First-principles data

BaIrGe (space group P4/nmm, tetragonal) (+3% biaxial strain in the (001) plane, other dimensions held) was studied in HSE, where its calculated E_gap equals 0.00 eV.
NiCu₂Al (space group P4/mmm, tetragonal) was studied in GGA-PBEsol, where its lowest q = 0 optical phonon frequency ν_opt (minus sign if imaginary) equals 177.1 1/cm, its 300 K lattice-scattering resistivity in the basal plane equals 6.111 micro-ohm cm, its phonon resistivity ρ_ph parallel to c at T = 300 K equals 9.056 micro-ohm cm, its EPC constant λ equals 0.223 and its average distance an electron travels between collisions at 300 K equals 12.90 nm.
Within HSE, BTe (space group R3m) is found to have a calculated min. direct gap of 3.389 eV.
Within r2SCAN+D3(BJ), magnesium metasilicate post-perovskite (space group Cmcm, orthorhombic) is found to have a cell length a of 2.676 Å, a b of 9.039 Å, a cell length c of 6.627 Å, a crystallographic density D_x of 4.160 g/cm3, an average nearest-neighbor distance of 1.838 Å and a shortest distance between magnesium and a neighbouring atom of 2.021 Å. Measurements on MgSiO3 (pyroxene) find a density of 3.21 g/cm³ (298 K, magnesium end-member).
GaAlN₂ (space group Pmmn, orthorhombic) was studied in PET-OMAD-S (machine-learned potential), where its lattice thermal conductivity at 300 K, averaged over x, y and z equals 15.90 W/(m K) and its Tr(κ_L)/3 at 300 K with zero isotopic mass variance equals 15.97 W/(m K).
Within HSE, HfTiSe₄ (space group C2/m, monoclinic) (remark: doubtful: it includes the strain energy of another functional's geometry) is found to have an E_f of -1.39 eV per atom.
Within GGA-PBEsol, Hg2Zn3S4Se (space group R3m) is found to have a shear modulus (VRH average) of 23.07 GPa, a VRH-averaged elastic modulus E of 61.93 GPa, a single-crystal elastic constant C11 of 91.21 GPa, a single-crystal elastic constant C12 of 48.08 GPa, a single-crystal elastic constant C13 of 47.14 GPa and a single-crystal elastic constant C33 of 128.7 GPa.
PtAg₄Sn (space group C2/m, monoclinic) was studied in HSE, where its calculated E_gap equals 0.00 eV.
Within GGA-PBEsol, KNaMg₂As₂ (space group P4mm, tetragonal) (remark: doubtful) is found to have a low-frequency dielectric constant of 15.7.
Within HSE, NaSrCaInBr6 (space group R3) (on the lattice of NaCaCdInBr6) is found to have a calculated E_gap of 3.94 eV.
Within HSE, InGaAsSb (space group P2₁/m, monoclinic) is found to have a density of electronic states g(E) within roughly 0.2 eV on either side of the Fermi level of 0.310 states/eV per atom.
K₂GeBr₄ (space group C2/m, monoclinic) (+0.5% biaxial strain in the (001) plane) was studied in r²SCAN, where its largest Ge–ligand distance in the first coordination shell equals 2.858 Å and its (001) out-of-plane strain equals -0.356 %.
Within GGA-PBEsol, L12 VRh₃ (-1.5% uniaxial strain along [111]) is found to have a volume per atom of 13.1 A^3/atom. When unstrained VRh3 (Pm-3m) is measured, the volume is 13.55 Å³/atom (diffraction).
Pt₃Ni₂In (space group P4/mmm, tetragonal) was studied in MS0, where its density of electronic states g(E) within roughly 0.2 eV on either side of the Fermi level equals 0.595 states/eV per atom, its spin polarisation in the vicinity of the Fermi level equals -54.54 % and its maximum atom-resolved spin moment equals 1.077 Bohr magnetons.
Within r²SCAN, Ga5P4Bi (space group R3m) is found to have an E_f of -0.34 eV per atom.
Within PBEsol+SOC, MnFe₂Ga₃ (space group Cmmm, orthorhombic) is found to have a density of electronic states g(E) within roughly 0.4 eV on either side of the Fermi level of 0.649 states/eV per atom, a maximum atom-resolved spin moment of 2.769 Bohr magnetons and a magnitude of the largest atomic orbital magnetic moment of 0.065 Bohr magnetons.
Within PBEsol+SOC, half-Heusler TaIrGe (+2% biaxial strain in the (110) plane, other dimensions held) is found to have a calculated E_gap of 0.74 eV. As measured, unstrained TaIrGe (cubic half-Heusler (LiAlSi-type), F-43m) has a band gap of 1.64 eV (ceramic, 300 K, UV-vis diffuse reflectance).
molybdenum monoboride (MoB) (space group I4₁/amd, tetragonal) (+2.25% shear strain between [110] and [001]) was studied in r²SCAN, where its density of electronic states g(E) within roughly 0.2 eV on either side of the Fermi level equals 0.321 states/eV per atom, its elastic strain energy equals 3.681 meV/atom and its shearing stress (τ) equals 5.085 GPa.
CaNi₂As₂ (space group I4/mmm, tetragonal) (on the lattice of CaRu2As2) was studied in r²SCAN, where its ρλ product along [001] equals 12.93 10⁻¹⁶ Ω m².
Within GGA-PBEsol, Ga₄Al₂NSb₅ (space group P3m1, trigonal) is found to have a volume per atom of 26.0 A^3/atom.
ZrTi₂CdIn₂ (space group I4/mmm, tetragonal) was studied in GGA-PBEsol, where its single-crystal elastic constant C33 equals 157.0 GPa, its single-crystal elastic constant C44 equals 84.44 GPa, its ν (Hill average) equals 0.276, its longitudinal acoustic velocity (polycrystalline average) equals 4.870 km/s, its transverse acoustic velocity v_T in polycrystalline form equals 2.709 km/s and its θ_D^el equals 335.6 K.
Au₃Zn₂Al (space group Cmmm, orthorhombic) was studied in HSE, where its density of electronic states g(E) within roughly 0.2 eV on either side of the Fermi level equals 0.172 states/eV per atom.
In6NP2As3 (space group P3m1) (+1% biaxial strain in the (0001) plane) was studied in LC-ωPBE, where its calculated min. direct gap equals 3.930 eV, its elastic strain energy equals 2.541 meV/atom and its average in-plane stress (σ_xx + σ_yy)/2 (tensile > 0) equals 1.676 GPa.
Mg₅ZnO₆ (space group P6̄m2, hexagonal) was studied in GGA-PBEsol, where its volume per atom equals 11.1 A^3/atom.
Ti₅NbC₃N₃ (space group P3m1, trigonal) was studied in PET-MAD-S 1.6 (machine-learned potential), where its bulk elastic modulus equals 266 GPa.
wurtzite aluminum nitride (space group P6₃mc, hexagonal) (+1% uniaxial strain along [0001]) was studied in r²SCAN, where its cell length a equals 3.101 Å, its cell length c equals 5.029 Å, its crystallographic density D_x equals 3.250 g/cm3, its average nearest-neighbor distance equals 1.890 Å, its distance from nitrogen to the closest atom in its first coordination shell equals 1.890 Å and its largest N–ligand distance in the first coordination shell equals 1.909 Å. Experimentally, unstrained AlN (hexagonal, P63mc) has a density of 3.2 g/cm³. Experimentally, unstrained AlN (wurtzite, P63mc) has a = 3.112, c = 4.981 Å.
Within MS-B86bl, TaPt (space group P4/nmm) (+3% biaxial strain in the (100) plane, other dimensions held) is found to have a calculated E_gap of 0.00 eV. Measurements on unstrained TaPt (phase not stated) find a band gap of 0 eV (a metal, no gap).
Within MACE-MPA-0 (machine-learned potential), LaIrSiO (space group P4/nmm) is found to have a volume per atom of 16.9 A^3/atom.
Within r²SCAN, HfZrCS (space group R3m, rhombohedral) is found to have a density of electronic states g(E) within roughly 0.2 eV on either side of the Fermi level of 0.095 states/eV per atom.
HfRuAl₂ (space group F4̄3m, cubic) (on the lattice of TiRuAl2) was studied in MGGAC, where its calculated min. direct gap equals 0.652 eV.
Within GFN1-xTB (tight binding), GeSi₃ (space group P4̄m2, tetragonal) (remark: doubtful: the gap is so narrow that the bands may be crossed or inverted) is found to have a calculated min. direct gap of 0.388 eV.
tin sesquioxide (Sn₂O₃) (space group C2/m, monoclinic) (+1% biaxial strain in the (001) plane) was studied in LDA, where its calculated E_gap equals 0.61 eV.